Computed values

When CdMnTe2 (R3m) (at 1.5 GPa) is calculated with PBEsol0, the calculated E$_{g}$ is 2.18 eV. Experimentally, CdMnTe2 (alloy, F-43m) at ambient pressure has a band gap of 2.2 eV (293 K, optical absorption edge).
We ran PBE0@PBE on tetragonal potassium chlorostannate (-3% axial strain in the [001] direction) and found that its calculated E$_{g}$ is 4.71 eV.
When Mn2Te3 (R-3c) (+1.6% biaxial strain in the (0001) plane) is calculated with DFT-HSE06, the maximum local spin moment is 3.951 μ_B.
When orthorhombic Zr$_{2}$SrBaO$_{6}$ (Cmmm) is calculated with DFT-PBEsol, the calculated minimum direct band gap is 3.319 eV.